INdO (space group P4/nmm) (external pressure of 4 GPa) was studied in r²SCAN, where its net magnetic moment equals 1.00 μB per atom. In the lab, MnPdSb (C1b, F-43m) shows a saturation moment per atom of 1.32 μB. half-Heusler MnPdSb (space group F-43m) (alternating spin-up and spin-down (111) planes) was studied in PBE, where its net magnetic moment equals 0.00 μB per atom. In the lab, Ni (Fm-3m) shows a saturation moment per atom of 0.604 μB (fcc). Within PBE, Ni (space group Fm-3m) is found to have a net magnetic moment of 0.64 μB per atom. Within PBE+U, Ba2YFe3O8 (space group P4/mmm) is found to have a net magnetic moment of 0.00 μB per atom. Measurements on CoFe (Pm-3m) find a saturation moment per atom of 2.42 μB (ordered alloy). B2 CoFe was studied in PBEsol, where its net magnetic moment equals 2.26 μB per atom. Within PBE+U, FeNiO6Sc2 (space group P21/c) is found to have a net magnetic moment of 0.00 μB per atom. Within r²SCAN, Li2FeV3O10 (space group Pm) is found to have a net magnetic moment of 0.31 μB per atom. Within revPBE, MnSe2TaTe2 (space group P-6m2) (remark: not the ground state) is found to have a net magnetic moment of 0.45 μB per atom. Cu3F12FeK4 (space group Amm2) was studied in PBE+U, where its net magnetic moment equals 0.20 μB per atom. O6RuSr2Zr (space group I4/m) ((001) biaxial strain, ε = -1.5%) was studied in r2SCAN+rVV10, where its net magnetic moment equals 0.20 μB per atom. Within PBE+U, Fe11NaO17 (space group Cm) is found to have a net magnetic moment of 0.17 μB per atom. Within SCAN, FeMnNi9Pt (space group P4mm) is found to have a net magnetic moment of 1.13 μB per atom. In experiments on unstrained CoFeMnNi (fcc, Fm-3m), the saturation moment per atom is 0.19 μB (as-cast, not at 0 K). Within r2SCAN+rVV10, CoFeMnNi (space group Pmm2) ((001) biaxial strain, ε = +0.8%) is found to have a net magnetic moment of 2.09 μB per atom. Rb2Bi2Co2O7 (space group C2/m) was studied in PBE+U, where its net magnetic moment equals 0.00 μB per atom. Within r²SCAN, Bi2CaCoFe (space group I-4m2) is found to have a net magnetic moment of 0.99 μB per atom. PaBr4 (space group I41/amd) was studied in r2SCANh+D4, where its net magnetic moment equals 0.20 μB per atom. Cr2O10P2Sr (space group Fddd) was studied in r²SCAN, where its net magnetic moment equals 0.27 μB per atom. Co3F12K4Mg (space group C2) was studied in r²SCAN, where its net magnetic moment equals 0.15 μB per atom. Within PBE+U, GdLaO6V2 (space group P4/mmm) (remark: not the ground state; doubtful) is found to have a net magnetic moment of 0.95 μB per atom. Within r²SCAN, VPt2S3Se3 (space group P3m1) is found to have a net magnetic moment of 0.13 μB per atom. Within LDA, an atomically thin sheet of AlBr6Cr (same cell size and shape as CrFeBr6) is found to have a net magnetic moment of 0.38 μB per atom. In experiments on Fe0.5Ni0.5 (alloy, Fm-3m), the saturation moment per atom is 1.65 μB (magnetisation). FeNi (space group Pm-3m) was studied in PBE, where its net magnetic moment equals 1.77 μB per atom. ordered Ba0.5Sr0.5MnO3 (space group P-6m2) (alternating spin-up and spin-down (0001) planes) was studied in r²SCAN, where its net magnetic moment equals 0.00 μB per atom. La2CoNiO6 (space group R-3) was studied in PBE+U, where its net magnetic moment equals 0.30 μB per atom. Experimentally, unstrained Pd3Fe (Pm-3m) has a saturation moment per atom of 1.147 μB (experimental moment per unit cell). Within WC, L12 Pd3Fe (space group Pm-3m) (+1.2% biaxial strain in the (001) plane) is found to have a net magnetic moment of 1.08 μB per atom. ordered FeSn0.25Ge1.75 (space group Amm2) ((100) plane strained biaxially by +2%, remaining dimensions unchanged) was studied in PBE, where its net magnetic moment equals 0.42 μB per atom. In experiments on unstrained Cl2Fe (R-3m), the saturation moment per atom is 1.467 μB (single crystal, in a saturating field, 4.2 K, saturation magnetisation above the metamagnetic transition). Within LDA (VWN), Cl2Fe (space group R-3m) ((0001) plane strained biaxially by +1.5%, remaining dimensions unchanged) is found to have a net magnetic moment of 1.33 μB per atom. double perovskite Ba2CaIrO6 (ε = +2.4% along [001], all other strain components zero) was studied in PBE (remark: not the ground state), where its net magnetic moment equals 0.29 μB per atom. Within r²SCAN, AlLi4Ni3O8 (space group R-3m) is found to have a net magnetic moment of 0.19 μB per atom. Co3FeNi3Pd (space group P-4m2) ([001] axis strained uniaxially by +1.2%) was studied in PW91, where its net magnetic moment equals 1.21 μB per atom. Ge2NiO6Rb2 (space group C2221) was studied in r²SCAN, where its net magnetic moment equals 0.18 μB per atom. AuCoNa4O5 (space group Cmcm) was studied in PBE+U, where its net magnetic moment equals 0.00 μB per atom.